Within HSE06, Al₄As₃Sb in P3m1 (in the Ga₄As₃Sb lattice) is found to have a theoretical Eg^dir of 1.337 eV.
Within rev-vdW-DF2, ScPtPdIn in F4̄3m ((111) in-plane biaxial strain of -3.6%) is found to have a lowest ω_opt(Γ) (< 0 if imaginary) of 78.17 cm-1.
Within GFN1-xTB (tight binding), GeSi₂ in P3̄m1 ((0001) in-plane biaxial strain of -3%) is found to have an E_strain of 23.07 meV atom⁻¹ and an average of the two in-plane principal stresses (tension taken as positive) of -5.616 GPa.
ScHfRuFe in F4̄3m was studied in MACE-MPA-0 (machine-learned potential), where its E_form equals -0.5 eV per atom.
Within r2SCAN, Nb₃Ni₂ in I4/mmm is found to have an E_form of -0.1 eV per atom.
BiSb3STe5 in Pm (-1.2% uniaxial strain along [001]) was studied in r²SCAN+D3(BJ), where its longest Bi–neighbour distance in the first coordination sphere equals 3.133 Å and its average lateral strain equals 0.239 %.
Rb₂H₄SeSI₂ in Pmm2 was studied in HISS (remark: doubtful: it includes the strain energy of another functional's geometry), where its mixing enthalpy with respect to Pmma RbH₂SeI and Pmma RbH₂SI equals -0.290 meV atom⁻¹.
Within PET-OMat-S (machine-learned potential), GePb₃C₃Sn in Amm2 (remark: without LO-TO splitting) is found to have a highest-frequency Γ mode without LO–TO splitting of 450 cm-1.
Within r2SCAN, In₃Ga₄P₇ in R3m is found to have a volume per atom of 23 A^3/atom.
Within HSE06, Sc3RuAg2 in P4/mmm (+2% uniaxial strain along [001]) is found to have a lowest ω_opt(Γ) (< 0 if imaginary) of 75.85 cm-1.
Within MS2, Mn₂InGa in P4/mmm is found to have an electronic DOS in a window of about ±0.2 eV centered on the Fermi energy of 0.405 states/eV per atom, a ⟨vF⟩ of 4.954 10⁵ m/s, a spin polarisation near the Fermi level of -26.41 % and a largest on-site spin moment of 2.675 Bohr magnetons.
Within rSCAN, B2 VRu in Pm-3m is found to have a volume per atom of 13 A^3/atom. Experiment gives it a volume of 13.37 Å³/atom (diffraction).
Within PET-OMat-S (machine-learned potential), Mg₃ZnCd in Imm2 is found to have a bulk modulus B0 of 42 GPa.
PbAg₂S₂ in P3̄m1 was studied in revTPSS, where its volume per atom equals 22 A^3/atom.
Ta₄W₄TiRu in P1̄ was studied in PBEsol, where its mean separation ⟨d⟩ between titanium and its 8 closest neighbors equals 2.774 Å.
Cd2SnS4 in I-42m was studied in PET-OMat-S (machine-learned potential), where its elastic stiffness constant C44 equals 19.01 GPa, its largest normal-mode wavenumber at the simulation cell's Brillouin-zone center equals 330.0 cm-1, its Poisson's ratio (Hill) equals 0.293, its polycrystalline longitudinal sound velocity equals 3.195 km s⁻¹, its polycrystalline transverse sound velocity equals 1.728 km s⁻¹ and its ΘD (elastic) equals 189.6 K.
Ti4CO in P2/m (on the lattice of Zr4CO) was studied in MS0, where its electronic DOS in a window of about ±0.2 eV centered on the Fermi energy equals 0.807 states/eV per atom.
Sr₄OSe₃ in R3̄m was studied in r2SCAN (remark: doubtful: differences from other cells or methods may come from unequal k-meshes, smearings or other settings), where its total (electronic + ionic) dielectric constant equals 23.
Within HSE06, B4 ZnO ((101̄0) plane strained biaxially by +2.4%, remaining dimensions unchanged) is found to have a lowest ω_opt(Γ) (< 0 if imaginary) of 102.0 cm-1.
CsNaCrCl₆ in P312 was studied in LDA+U, where its electronic DOS in a window of about ±0.2 eV centered on the Fermi energy equals 1.466 states/eV per atom, its spin polarisation near the Fermi level equals 64.29 % and its largest on-site spin moment equals 2.581 Bohr magnetons.
Within r2SCAN, RaBaSrSe₃ in C2/m is found to have a volume per atom of 36 A^3/atom.
Al₂PAs in R3m was studied in M06-HF, where its theoretical electronic band gap equals 6.0 eV.
Sr₂PbO₄ in I4/mmm was studied in PBEsol, where its direction-averaged hole mass mh (harmonic mean) equals 1.428 m₀.
AlBNP in Pmc2₁ ((100) in-plane biaxial strain of -1.5%) was studied in r2SCAN, where its a equals 3.252 Å, its cell length b equals 5.628 Å, its c-axis length equals 4.945 Å, its calculated density equals 3.038 g/cm3, its average nearest-neighbor distance ⟨dNN⟩ equals 1.768 Å and its shortest bond length from Al to its first coordination sphere equals 1.902 Å.
Ca2CdTeO6 in R3 was studied in PET-OMat-S (machine-learned potential), where its volume per atom equals 14 A^3/atom.
Within PBEsol, CV2 in P-3m1 is found to have a ρ × λ parallel to the c axis of 21.86 10⁻¹⁶ Ω m².
Within vdW-DF-cx, NbNi₆Ga in P6̄m2 (remark: doubtful: it includes the strain energy of another functional's geometry) is found to have an E_form of -0.3 eV per atom.
Within r2SCAN, ThNBr in P4/nmm (remark: doubtful: it relaxed to a cell whose proportions differ from the given one's by over 8%) is found to have a volume per atom of 22 A^3/atom.
Within r2SCAN, BaZn2P2 in Fmmm is found to have an electronic DOS in a window of about ±0.4 eV centered on the Fermi energy of 0.310 states/eV per atom and a largest normal-mode wavenumber at the simulation cell's Brillouin-zone center of 261.8 cm-1.
In₃Ga₂P₂Sb₃ in R3m (-0.5% [0001] uniaxial strain) was studied in SevenNet-l3i5 (machine-learned potential), where its E_strain equals 0.140 meV atom⁻¹ and its σ_uniaxial (tensile > 0) equals -0.303 GPa.
Zr₄SiGe₇ in Cm was studied in r2SCAN, where its mean separation ⟨d⟩ between silicon and its 8 closest neighbors equals 2.767 Å and its mean separation ⟨d⟩ between germanium and its 8 closest neighbors equals 2.797 Å.
Within HSE06, LaPbO₂Cl in P2₁/m is found to have a theoretical electronic band gap of 4.2 eV.